Crystal  Symmetry  Theory  Result  lab value
NaRuWO6  #4  r2SCAN+U  theoretical smallest direct gap 0.69 eV  -
Rb2Au2ZnAs2  #12  r2SCAN meta-GGA  theoretical smallest direct gap 2.07 eV  -
layered LiVO2  -  r2SCAN+U  theoretical smallest direct gap 1.40 eV  -
stannite Ag2ZnSnTe4  -  HSE06 hybrid DFT  theoretical smallest direct gap 0.42 eV  -
CsMg2Zn2P3  #115  HSE06 hybrid DFT  theoretical smallest direct gap 2.03 eV  -
Ca2Y2BeN4  #129  HSE06 hybrid DFT  theoretical smallest direct gap 1.36 eV  -
CaMgBeN2  #129  HSE06 hybrid DFT  theoretical smallest direct gap 2.05 eV  -
Na2ZnS2  P42/mcm  HSE06 hybrid DFT  theoretical smallest direct gap 3.25 eV; density ρ 2.78 g/cc  -
Tl2PbGeSe4  #121  HSE06 hybrid DFT  theoretical smallest direct gap 1.52 eV  -
rhombohedral perovskite BiAlO3  -  HSE06 hybrid DFT  theoretical smallest direct gap 4.02 eV  -
molybdenum trioxide  #2  r2SCAN+rVV10  theoretical smallest direct gap 2.30 eV  MoO3 (orthorhombic alpha-MoO3, Pnma): smallest direct gap 3.2 eV (nanostructure, diffuse reflectance spectroscopy)
ArCsZnCl3  P21  HSE06 hybrid DFT  theoretical smallest direct gap 6.13 eV  -